Ca2NiWO6 [Fm-3m] / MACE-MPA-0 (machine-learned potential) (remark: without LO-TO splitting) / highest-frequency Γ mode without LO–TO splitting: 902 cm⁻¹
SnGe2Si3N8 [Pm] / MACE-MPA-0 (machine-learned potential) (remark: without LO-TO splitting) / highest-frequency Γ mode without LO–TO splitting: 946 cm⁻¹
ordered CdSe0.5Te0.5 [P3m1], +0.8% biaxial strain in the (0001) plane / bond-order (force field) (remark: without LO-TO splitting) / highest-frequency Γ mode without LO–TO splitting: 213 cm⁻¹
In2Ga3AlN6 [P3m1] / GFN1-xTB (tight binding) (remark: without LO-TO splitting) / highest-frequency Γ mode without LO–TO splitting: 537 cm⁻¹
TiZrVSi6 [P2] / PET-OMat-S (machine-learned potential) (remark: without LO-TO splitting) / highest-frequency Γ mode without LO–TO splitting: 395 cm⁻¹
ordered HgS0.5Te0.5 [P3m1], +2% uniaxial strain along [0001] / PBEsol (remark: without LO-TO splitting) / highest-frequency Γ mode without LO–TO splitting: 234 cm⁻¹
Ge2ZrNbO6 [Pmm2] / PBEsol (remark: without LO-TO splitting) / highest-frequency Γ mode without LO–TO splitting: 731 cm⁻¹
Ge2O3 [P21/c] / MACE-MPA-0 (machine-learned potential) (remark: without LO-TO splitting) / highest-frequency Γ mode without LO–TO splitting: 603 cm⁻¹
zinc-blende BP [F-43m] / LDA (remark: without LO-TO splitting) / highest-frequency Γ mode without LO–TO splitting: 820 cm⁻¹; vs experimental value: highest zone-centre phonon 794 cm⁻¹ (zinc blende, 300 K, Raman scattering)
RuRhAl2 [P4/mmm], -1% uniaxial strain along [110] / PBE (remark: without LO-TO splitting) / highest-frequency Γ mode without LO–TO splitting: 370 cm⁻¹
LiCuCl2 [P4/mmm] / PBEsol (remark: without LO-TO splitting) / highest-frequency Γ mode without LO–TO splitting: 246 cm⁻¹
Sc2Ge2Te5 [P-3m1] / LDA (remark: without LO-TO splitting) / highest-frequency Γ mode without LO–TO splitting: 248 cm⁻¹